DFT results

PBEsol run on Cd4HgS5 in Cm, neutral Hg interstitial, 30-atom cell finished: computed widest gap near the Fermi level = 0.388 eV, computed gap between filled and empty levels = 0.388 eV
HSE06@PBE run on Ag3Na5O4 in No. 139 finished: computed widest gap near the Fermi level = 1.307 eV, computed gap between filled and empty levels = 1.307 eV
HSE06 run on GeTe, freestanding sheet finished: computed widest gap near the Fermi level = 1.163 eV, computed gap between filled and empty levels = 1.163 eV
r2SCAN+rVV10 run on ordered TiPtSi0.5Ge0.5 in No. 115, Co on the Pt site, 1 in every 8 substituted (remark: doubtful: the moment doesn't fit the electron count, so bands are partly filled on this k-mesh) finished: computed widest gap near the Fermi level = 0.993 eV, computed gap between filled and empty levels = 0.000 eV
r2SCAN+D3(BJ) run on ordered Hf0.75Ti0.25S2 in No. 10, neutral S monovacancy (site 1 of 4), periodic cell with 24 atoms (remark: doubtful) finished: computed widest gap near the Fermi level = 0.704 eV
LDA run on geikielite (MgTiO3) in No. 148, neutral antisite Ti on the Mg sublattice, periodic cell with 40 atoms finished: computed widest gap near the Fermi level = 3.125 eV, computed gap between filled and empty levels = 0.000 eV; vs lab value: undoped MgTiO3 (R-3): band gap 3.7 eV (298 K)
r2SCAN run on Cd4S3Se in Pmm2, neutral Se vacancy, 32-atom cell finished: computed widest gap near the Fermi level = 1.631 eV, computed gap between filled and empty levels = 1.631 eV
PBEsol run on HfTiSi2O8 in I-4m2, neutral Hf-on-Si antisite (site 2 of 2), 36-atom cell finished: computed widest gap near the Fermi level = 2.348 eV, computed gap between filled and empty levels = 2.348 eV
PBEsol run on YAlO3 in No. 155 finished: computed widest gap near the Fermi level = 4.148 eV, computed gap between filled and empty levels = 4.148 eV
HSE06@PBE run on ordered Ga0.75Al0.25P in No. 25 finished: computed widest gap near the Fermi level = 2.333 eV, computed gap between filled and empty levels = 2.333 eV
HSE06 run on Al3PAsSb in No. 8 finished: computed widest gap near the Fermi level = 1.499 eV, computed gap between filled and empty levels = 1.499 eV
PBEsol run on InGaZnO4 in No. 160, Li on the Zn site, 1 in every 4 substituted finished: computed widest gap near the Fermi level = 1.666 eV, computed gap between filled and empty levels = 0.000 eV; vs lab value: undoped InGaZnO4 (R-3m): band gap 3.5 eV (single crystal)
PBEsol0 run on ordered Mg0.75Zn0.25O in No. 166 finished: computed widest gap near the Fermi level = 5.827 eV, computed gap between filled and empty levels = 5.827 eV
LDA run on LiGaAsI in No. 160, neutral Ga interstitial, periodic cell with 28 atoms finished: computed widest gap near the Fermi level = 0.382 eV, computed gap between filled and empty levels = 0.000 eV
r2SCAN run on ScAlO3 in No. 146 finished: computed widest gap near the Fermi level = 5.154 eV, computed gap between filled and empty levels = 5.154 eV
AM05 run on cristobalite-type BPO4 in I-4 finished: computed widest gap near the Fermi level = 7.602 eV, computed gap between filled and empty levels = 7.602 eV
HSE06 run on reidite (ZrSiO4) in I41/a finished: computed widest gap near the Fermi level = 5.945 eV, computed gap between filled and empty levels = 5.945 eV; vs lab value: ZrSiO4 (phase not stated): band gap 6.5 eV (approximate)
rSCAN run on InVC2 in No. 8, Hf on the In site, with 11.1% hafnium and +1.5% equibiaxial strain parallel to (11-20) in the ordered crystal's frame finished: computed widest gap near the Fermi level = 0.696 eV, computed gap between filled and empty levels = 0.000 eV
r2SCAN run on ordered Mg0.5Cd0.25Zn0.25O in No. 156 finished: computed widest gap near the Fermi level = 1.417 eV, computed gap between filled and empty levels = 1.417 eV
r2SCAN+D4 run on BAl3N4 in No. 215 finished: computed widest gap near the Fermi level = 3.970 eV, computed gap between filled and empty levels = 3.970 eV
r2SCAN run on 2H-MoS2 in No. 194, (0001) biaxial strain, ε∥ = +1% finished: computed widest gap near the Fermi level = 0.842 eV, computed gap between filled and empty levels = 0.842 eV
HSE06 run on Ba2TiSnO6 in No. 225, neutral antisite Sn on the Ti sublattice, periodic cell with 40 atoms finished: computed widest gap near the Fermi level = 4.591 eV, computed gap between filled and empty levels = 4.591 eV
HSE06@PBE run on 4H-ZnS, Se on the S site (site 2 of 2), 1 in every 16 substituted finished: computed widest gap near the Fermi level = 3.505 eV, computed gap between filled and empty levels = 3.505 eV; vs lab value: undoped ZnS (4H, P63mc): band gap 3.85 eV
PBE0 run on Ga6P3AsSb2 in No. 6, neutral antisite Sb on the P sublattice (site 3 of 3), periodic cell with 24 atoms finished: computed widest gap near the Fermi level = 1.275 eV, computed gap between filled and empty levels = 1.275 eV
PBE run on ordered W0.5Mo0.5SeTe in No. 187 finished: computed widest gap near the Fermi level = 0.235 eV, computed gap between filled and empty levels = 0.235 eV
PBE0+D3(BJ) run on ordered Hf1.5Ti1.5N2O3 in No. 38 finished: computed widest gap near the Fermi level = 3.890 eV, computed gap between filled and empty levels = 3.890 eV
WC run on InHF2 in No. 123 finished: computed widest gap near the Fermi level = 0.773 eV, computed gap between filled and empty levels = 0.773 eV
RPBE run on Sr3As2O8 in R-3m finished: computed widest gap near the Fermi level = 4.418 eV, computed gap between filled and empty levels = 4.418 eV
LDA run on HfSnGe2O8 in No. 35, neutral O monovacancy (site 2 of 4), periodic cell with 24 atoms finished: computed widest gap near the Fermi level = 1.049 eV, computed gap between filled and empty levels = 1.049 eV
PBE0 run on ScCu2InO4 in No. 164, neutral antisite In on the Sc sublattice, periodic cell with 32 atoms finished: computed widest gap near the Fermi level = 2.996 eV, computed gap between filled and empty levels = 2.996 eV
PBE run on MgZn2O3 in No. 8, Br on the O site (site 3 of 6), 1 in every 18 substituted finished: computed widest gap near the Fermi level = 1.373 eV, computed gap between filled and empty levels = 0.000 eV; vs lab value: MgZn2O3 (alloy, P63mc): band gap 3.99 eV (film, optical transmission)
BLYP run on beta-Si3N4, neutral Si monovacancy, periodic cell with 28 atoms finished: computed widest gap near the Fermi level = 3.562 eV, computed gap between filled and empty levels = 0.000 eV; vs lab value: undoped Si3N4 (γ, spinel, Fd-3m): band gap 5.05 eV